## tetragonal GeO₂, (001)-plane biaxial strain: +1%
PBEsol results
remark: without LO-TO splitting
highest-frequency Γ mode without LO–TO splitting: 799 cm-1
measured: unstrained GeO2 (rutile-type, P42/mnm): highest zone-centre phonon 873 cm⁻¹ (300 K, micro-Raman spectroscopy)

## ordered Cd₀.₅Zn₀.₅S (P-4m2)
PBE+D4+SOC results
remark: without LO-TO splitting
highest-frequency Γ mode without LO–TO splitting: 306 cm-1

## CaCd₂ (I4/mmm)
AM05 results
remark: without LO-TO splitting
highest-frequency Γ mode without LO–TO splitting: 172 cm-1

## La₂SSe₂ (P-6m2), (10-10)-plane biaxial strain: -1.2%
PBE results
remark: without LO-TO splitting
highest-frequency Γ mode without LO–TO splitting: 306 cm-1